| crystal | space group | method | result | lab value |
|---|---|---|---|---|
| cubic SnAgLi2 | F-43m, No. 216 | PBEsol + spin-orbit coupling | electron phonon coupling lambda 0.34; three lowest branches share of lambda 45 %; superconducting temperature 0.00 K; superconducting temperature anisotropic 0.00 K; Sommerfeld coefficient with phonon enhancement 3.3 mJ/(K² mol of formula units); states of both spins at Fermi level 0.26 per eV per atom | - |
| CrB-type SrGe | - | r²SCAN | electron phonon coupling lambda 0.21; three lowest branches share of lambda 27 %; superconducting temperature 0.00 K; superconducting temperature anisotropic 0.00 K; Sommerfeld coefficient with phonon enhancement 1.4 mJ/(K² mol of formula units); states of both spins at Fermi level 0.25 per eV per atom | - |
| tetragonal La5AsTe4 | I4/mmm, No. 139 | PBEsol + spin-orbit coupling | electron phonon coupling lambda 0.32; three lowest branches share of lambda 14 %; superconducting temperature 0.00 K; superconducting temperature anisotropic 0.00 K; Sommerfeld coefficient with phonon enhancement 18 mJ/(K² mol of formula units); states of both spins at Fermi level 0.59 per eV per atom | - |
| orthorhombic AuCuBa2 | Pmc21, No. 26 | r²SCAN | electron phonon coupling lambda 0.35; three lowest branches share of lambda 22 %; superconducting temperature 0.00 K; superconducting temperature anisotropic 0.00 K; Sommerfeld coefficient with phonon enhancement 8.3 mJ/(K² mol of formula units); states of both spins at Fermi level 0.65 per eV per atom | - |
| orthorhombic In3Au3Sr | Pmmn, No. 59 | r²SCAN | electron phonon coupling lambda 0.44; three lowest branches share of lambda 18 %; superconducting temperature 0.24 K; superconducting temperature anisotropic 0.24 K; superconducting temperature by McMillan's formula 0.29 K; superconducting temperature by Allen and Dynes formula 0.29 K | - |
| cubic Mo3Sb7 | Im-3m, No. 229 | PBEsol + spin-orbit coupling | electron phonon coupling lambda 0.89; three lowest branches share of lambda 10 %; superconducting temperature 7.5 K; superconducting temperature anisotropic 8.0 K; superconducting temperature by McMillan's formula 7.8 K; superconducting temperature by Allen and Dynes formula 8.1 K | electron–phonon coupling constant = 0.57 (polycrystal, by McMillan's formula, McMillan equation), superconducting temperature = 2.35 K (in the slightly tetragonal phase below 53 K, by heat capacity, on a single crystal) |
| cubic PdP3 | Im-3, No. 204 | r²SCAN | electron phonon coupling lambda 0.65; three lowest branches share of lambda 7 %; superconducting temperature 6.3 K; superconducting temperature anisotropic 7.7 K; superconducting temperature by McMillan's formula 7.1 K; superconducting temperature by Allen and Dynes formula 7.3 K | - |
| half-Heusler SnAuMg | F-43m, No. 216 | PBEsol + spin-orbit coupling | electron phonon coupling lambda 0.30; three lowest branches share of lambda 43 %; superconducting temperature 0.00 K; superconducting temperature anisotropic 0.00 K; Sommerfeld coefficient with phonon enhancement 3.2 mJ/(K² mol of formula units); states of both spins at Fermi level 0.34 per eV per atom | - |
| hexagonal Nb5N6 | P63/mcm, No. 193 | r²SCAN | electron phonon coupling lambda 1.17; three lowest branches share of lambda 8 %; superconducting temperature 23 K; superconducting temperature anisotropic 23 K; superconducting temperature by McMillan's formula 23 K; superconducting temperature by Allen and Dynes formula 25 K | - |
| Co3Ge7 | Im-3m | r²SCAN | electron phonon coupling lambda 0.11; three lowest branches share of lambda 8 %; superconducting temperature 0.00 K; superconducting temperature anisotropic 0.00 K; Sommerfeld coefficient with phonon enhancement 3.4 mJ/(K² mol of formula units); states of both spins at Fermi level 0.13 per eV per atom | - |
| tetragonal Ni4HoAs2 | P42/mnm, No. 136 | r²SCAN | electron phonon coupling lambda 0.25; three lowest branches share of lambda 11 %; superconducting temperature without 4f moments 0.00 K; superconducting temperature anisotropic without 4f moments 0.00 K; Sommerfeld coefficient with phonon enhancement 13 mJ/(K² mol of formula units); states of both spins at Fermi level 0.61 per eV per atom | - |
| cubic Be13Ca | Fm-3c, No. 226 | r²SCAN | electron phonon coupling lambda 0.19; three lowest branches share of lambda 4 %; superconducting temperature 0.00 K; superconducting temperature anisotropic 0.00 K; Sommerfeld coefficient with phonon enhancement 4.1 mJ/(K² mol of formula units); states of both spins at Fermi level 0.10 per eV per atom | - |
| cubic Be13Sr | Fm-3c, No. 226 | r²SCAN | electron phonon coupling lambda 0.18; three lowest branches share of lambda 4 %; superconducting temperature 0.00 K; superconducting temperature anisotropic 0.00 K; Sommerfeld coefficient with phonon enhancement 3.9 mJ/(K² mol of formula units); states of both spins at Fermi level 0.10 per eV per atom | - |
| orthorhombic Rh3Li | Imm2, No. 44 | r²SCAN | electron phonon coupling lambda 0.41; three lowest branches share of lambda 37 %; superconducting temperature 0.43 K; superconducting temperature anisotropic 0.54 K; superconducting temperature by McMillan's formula 0.48 K; superconducting temperature by Allen and Dynes formula 0.48 K | - |
| orthorhombic AlSc3O | Cmcm, No. 63 | r²SCAN | electron phonon coupling lambda 0.32; three lowest branches share of lambda 23 %; superconducting temperature 0.00 K; superconducting temperature anisotropic 0.00 K; Sommerfeld coefficient with phonon enhancement 9.9 mJ/(K² mol of formula units); states of both spins at Fermi level 0.64 per eV per atom | - |
| tetragonal GaNi4Sc5 | P4/mmm, No. 123 | r²SCAN | electron phonon coupling lambda 0.35; three lowest branches share of lambda 28 %; superconducting temperature 0.00 K; superconducting temperature anisotropic 0.00 K; Sommerfeld coefficient with phonon enhancement 20 mJ/(K² mol of formula units); states of both spins at Fermi level 0.63 per eV per atom | - |
| MgPt5P | P4/mmm | r²SCAN | electron phonon coupling lambda 0.26; three lowest branches share of lambda 28 %; superconducting temperature 0.00 K; superconducting temperature anisotropic 0.00 K; Sommerfeld coefficient with phonon enhancement 8.4 mJ/(K² mol of formula units); states of both spins at Fermi level 0.40 per eV per atom | - |
| MgAl2Si2 | P-3m1 | r²SCAN | electron phonon coupling lambda 0.26; three lowest branches share of lambda 46 %; superconducting temperature 0.00 K; superconducting temperature anisotropic 0.00 K; Sommerfeld coefficient with phonon enhancement 2.0 mJ/(K² mol of formula units); states of both spins at Fermi level 0.13 per eV per atom | - |
| trigonal YLa2O3 | P-3m1, No. 164 | r²SCAN | electron phonon coupling lambda 0.92; three lowest branches share of lambda 39 %; superconducting temperature 10 K; superconducting temperature anisotropic 11 K; superconducting temperature by McMillan's formula 11 K; superconducting temperature by Allen and Dynes formula 11 K | - |
| V3GaC | Cmcm | r²SCAN | electron phonon coupling lambda 0.51; three lowest branches share of lambda 26 %; superconducting temperature 1.8 K; superconducting temperature anisotropic 2.3 K; superconducting temperature by McMillan's formula 2.1 K; superconducting temperature by Allen and Dynes formula 2.2 K | - |
| AlTiN2 | P4/mmm | r²SCAN | electron phonon coupling lambda 0.49; three lowest branches share of lambda 57 %; superconducting temperature 2.2 K; superconducting temperature anisotropic 19 K; superconducting temperature by McMillan's formula 2.6 K; superconducting temperature by Allen and Dynes formula 2.6 K | - |
| cubic SnPdMg | F-43m, No. 216 | PBEsol + spin-orbit coupling | electron phonon coupling lambda 0.32; three lowest branches share of lambda 56 %; superconducting temperature 0.00 K; superconducting temperature anisotropic 0.00 K; Sommerfeld coefficient with phonon enhancement 4.0 mJ/(K² mol of formula units); states of both spins at Fermi level 0.43 per eV per atom | - |
| orthorhombic Ru2LaB2 | Fddd, No. 70 | r²SCAN | electron phonon coupling lambda 0.40; three lowest branches share of lambda 21 %; superconducting temperature 0.31 K; superconducting temperature anisotropic 0.41 K; superconducting temperature by McMillan's formula 0.40 K; superconducting temperature by Allen and Dynes formula 0.40 K | - |
| orthorhombic In2MgY3 | Cmmm, No. 65 | r²SCAN | electron phonon coupling lambda 0.22; three lowest branches share of lambda 26 %; superconducting temperature 0.00 K; superconducting temperature anisotropic 0.00 K; Sommerfeld coefficient with phonon enhancement 9.8 mJ/(K² mol of formula units); states of both spins at Fermi level 0.57 per eV per atom | - |
| tetragonal ZrHfC2 | P4/mmm, No. 123 | r²SCAN | electron phonon coupling lambda 0.19; three lowest branches share of lambda 20 %; superconducting temperature 0.00 K; superconducting temperature anisotropic 0.00 K; Sommerfeld coefficient with phonon enhancement 1.3 mJ/(K² mol of formula units); states of both spins at Fermi level 0.12 per eV per atom | - |
| Hf5MnZn4 | P4/mmm | r²SCAN | electron phonon coupling lambda 0.16; three lowest branches share of lambda 16 %; superconducting temperature 0.00 K; superconducting temperature anisotropic 0.00 K; Sommerfeld coefficient with phonon enhancement 8.3 mJ/(K² mol of formula units); states of both spins at Fermi level 0.30 per eV per atom | - |
| hexagonal Sc5Ge3S | P63/mcm, No. 193 | r²SCAN | electron phonon coupling lambda 0.25; three lowest branches share of lambda 8 %; superconducting temperature 0.00 K; superconducting temperature anisotropic 0.00 K; Sommerfeld coefficient with phonon enhancement 16 mJ/(K² mol of formula units); states of both spins at Fermi level 0.60 per eV per atom | - |
| cubic Ni20Ti3B6 | Fm-3m, No. 225 | r²SCAN | electron phonon coupling lambda 0.30; three lowest branches share of lambda 6 %; superconducting temperature 0.00 K; superconducting temperature anisotropic 0.00 K; Sommerfeld coefficient with phonon enhancement 71 mJ/(K² mol of formula units); states of both spins at Fermi level 0.80 per eV per atom | - |
| Ag3Sn | Imm2 | PBEsol + spin-orbit coupling | electron phonon coupling lambda 0.33; three lowest branches share of lambda 43 %; superconducting temperature 0.00 K; superconducting temperature anisotropic 0.00 K; Sommerfeld coefficient with phonon enhancement 3.4 mJ/(K² mol of formula units); states of both spins at Fermi level 0.27 per eV per atom | Ag3Sn (Pmmn): superconducting temperature = 1.36 K |
| hexagonal Au2La | P6/mmm, No. 191 | r²SCAN | electron phonon coupling lambda 0.65; three lowest branches share of lambda 55 %; superconducting temperature 1.2 K; superconducting temperature anisotropic 1.3 K; superconducting temperature by McMillan's formula 1.4 K; superconducting temperature by Allen and Dynes formula 1.4 K | - |
| orthorhombic Zn11Y3 | Immm, No. 71 | r²SCAN | electron phonon coupling lambda 0.45; three lowest branches share of lambda 24 %; superconducting temperature 0.49 K; superconducting temperature anisotropic 0.51 K; superconducting temperature by McMillan's formula 0.58 K; superconducting temperature by Allen and Dynes formula 0.59 K | - |
| tetragonal CrTa2B2 | P4/mbm, No. 127 | PBEsol + spin-orbit coupling | electron phonon coupling lambda 0.15; three lowest branches share of lambda 13 %; superconducting temperature 0.00 K; superconducting temperature anisotropic 0.00 K; Sommerfeld coefficient with phonon enhancement 3.5 mJ/(K² mol of formula units); states of both spins at Fermi level 0.26 per eV per atom | - |